crystal, symmetry, case, method, remark, result, expt.
greenockite (cadmium(II) sulfide), -, "(11-20) facet, 10.5 Å film", PW91, -, ionization energy 6.1 eV, CdS (P63mc): ionisation energy = 7.26 eV (photoemission)
NbTi5N6, "P-3m1, #164", -, rev-vdW-DF2, doubtful: it includes the strain energy of another functional's geometry, formation energy -1.9 eV per atom, -
NbTa2Hf2CN4, "Cm, #8", -, PBE, -, theoretical band gap 0.0 eV, -
PbSnCs2Br6, "P4/mmm, #123", -, revTPSS, doubtful: it includes the strain energy of another functional's geometry, energy of mixing from CsPbBr3 and CsSnBr3 in the Pm-3m structure 1.167 meV/atom, -
CaMgH4, P21/m, "(100) surface, 5.8 Å film", PBE, -, ionization energy 5.7 eV, -
ruthenium oxide, "P42/mnm, #136", "(001) facet, 6.2 Å film", PBE, -, work function 4.5 eV, "RuO2 (tetragonal, P42/mnm): work function = 5.2 eV"
Al5Ga3Sb8, "Cm, #8", -, PBE+D3, -, electron effective mass 0.05 electron masses, -
LaCo2Ge2, I4/mmm, "(101) surface, 11.4 Å film", PBE, -, surface energy 1.4 J/m², -
MoSeTe, "Cm, #8", -, rev-vdW-DF2, -, volume 23 Å³ per atom, -
ZrHf3O8, C2/m, -, PBE, -, density 8.167 g/cm³; mean distance to the nearest neighbour 2.096 Å; lattice constant a 9.738 Å; lattice constant b 6.470 Å; lattice constant c 4.871 Å; β of the conventional cell 90.06 °, -
B2 AuY, -, "(110) facet, 12.7 Å film", PBE, -, theoretical band gap 0.0 eV, -
alpha-trisilicon tetranitride, "P31c, #159", "C substituting for N (C_N) (site 4 of 4), 1 in 16", r2SCAN, doubtful, net spin moment of the cell 1 μB, -
Mo2W, -, "slab model of the (001) surface, about 13 Å thick ({110} on the underlying cubic axes)", PBE, -, theoretical band gap 0.0 eV, -
VSeS, "P-6m2, #187", -, PBE+D3(BJ), -, density of states within about 0.4 eV of the Fermi level 0.494 states/eV per atom; spin polarisation near the Fermi level -14.10 %; largest spin moment on one atom 0.710 μB, -
wurtzite InN, P63mc, "Pb substituting for In, 25% Pb", LDA, doubtful, net spin moment of the cell 0.000 μB; largest spin moment on one atom 0.000 μB, -
wurtzite zinc(II) sulfide, "P63mc, #186", "neutral Zn vacancy (V_Zn), under -1% of biaxial strain in the (0001) plane, 36-atom cell", PBE, -, mean outward shift of the defect site's first shell of neighbours -0.057 Å; largest shift of a host atom 0.078 Å, -
titanium monosilicide, "P63/mmc, #194", "(10-10) facet, 8.9 Å film", r2SCAN, -, theoretical band gap 0.0 eV, "bulk TiSi (Pnma): band gap = 0 eV (metallic, no gap)"
Ga3B2As5, "Cm, #8", "neutral native B interstitial (B_i), 30-atom cell", PBEsol, "doubtful: the moment doesn't fit the electron count, so bands are partly filled on this k-mesh", net spin moment of the cell 0.712 μB; largest spin moment on one atom 0.132 μB, -
Bi2Sb2S3Te3, -, "neutral Te vacancy (V_Te) (site 2 of 3) in a sheet, 20-atom cell", PBE, doubtful, net spin moment of the cell 0.221 μB; largest spin moment on one atom 0.036 μB, -
NiAs-type chromium(II) telluride, -, "(10-10) facet, 3.5 Å film", r2SCAN, -, density of states within about 0.2 eV of the Fermi level 0.326 states/eV per atom; spin polarisation near the Fermi level 100 %; largest spin moment on one atom 3.942 μB, -
Li2GeO3, Cmc21, "(100) surface, 14.5 Å film", r2SCAN, -, mean distance to the nearest neighbour 1.793 Å; distance between the film's outermost nuclei 12.70 Å; shortest distance between two atoms 1.708 Å, -
Pb2K, "Fd-3m, #227", -, PBE, -, volume 37 Å³ per atom, Pb2K (P63/mmc): volume = 34.44 Å³/atom (diffraction)
Ti2PbSrO6, "Amm2, #38", -, PBEsol, -, lattice constant a 3.893 Å; lattice constant b 7.777 Å; lattice constant c 8.021 Å, -
Sb2SSeTe, -, atomically thin sheet, PBE0@PBE, doubtful, ionization energy 5.6 eV, -
Li2Si, "R-3m, #166", "Cd substituting for Li (Cd_Li) (11-fold site), 1 in 16", PBEsol, -, substitution energy 0.3 eV, -
GaIn3Se3S, "Pm, #6", "atomically thin sheet, 1 layer", HSE06@PBE, -, ionization energy 6.4 eV, -
SnNiTi2, "Ama2, #40", -, PBE, -, density of states at the Fermi level 0.913 states/eV per atom, -
HfTi3, P4/mmm, -, MACE-MPA-0 (machine-learned potential), -, volume 19 Å³ per atom, -
Hf2CO, "R-3m, #166", "(10-10) facet, 5.6 Å film", PBEsol, -, mean distance to the nearest neighbour 2.099 Å; distance between the film's outermost nuclei 4.537 Å; shortest distance between two atoms 2.060 Å, -
Al2Sc3N5, "Immm, #71", "(010) facet, 4.4 Å film", LDA, -, electron affinity 3.2 eV, -
NbVO4, "F222, #22", -, PBEsol, -, lattice constant a 5.456 Å; lattice constant b 5.457 Å; lattice constant c 9.629 Å; density 4.815 g/cm³; mean distance to the nearest neighbour 1.969 Å; mean distance from V to its 6 nearest neighbours 1.987 Å, -
B27 iron monoboride, -, "(001) facet, 8.0 Å film", PBE, -, work function 4.7 eV, FeB (Pnma): work function = 3.6 eV